With r2SCAN, we obtain for monoclinic AcBO3 (space group P21/m) a net moment of 0.00 μB/atom.
With r2SCAN, we obtain for liberite (Li2BeSiO4) a net moment of 0.00 μB/atom.
With rev-vdW-DF2, we obtain for triclinic Pb6PtI14 (space group P-1) a net moment of 0.00 μB/atom.
Calculations on monoclinic Ac3Au2Si2 (space group C2/m) with r2SCAN yield a net moment of 0.00 μB/atom.
In the lab, Mn3AlC (Pm-3m) shows a saturation moment per atom of 0.726 μB (powder, 77 K, Faraday balance). With r2SCAN, we obtain for Mn3AlC (space group Pm-3m) a net moment of 0.00 μB/atom.
With r2SCAN, we obtain for MgPtIn (space group Pnma) a net moment of 0.00 μB/atom.
Calculations on tetragonal Ca26PoS27 (space group I4/mmm) with r2SCAN yield a net moment of 0.00 μB/atom.
With r2SCAN, we obtain for hexagonal Hf2NbN3 (space group P63/mmc) a net moment of 0.00 μB/atom.
With r2SCAN+rVV10, we obtain for tetragonal ZrVSe (space group I4/mmm) a net moment of 0.00 μB/atom.
With HSE06, we obtain for CdGa2HfN4 (space group P3m1) a net moment of 0.00 μB/atom.
With HSE06+D3, we obtain for triclinic TaSe2I2 (space group P-1) a net moment of 0.00 μB/atom.
With r2SCAN, we obtain for trigonal Ti2CH2 (space group P-3m1) a net moment of 0.00 μB/atom.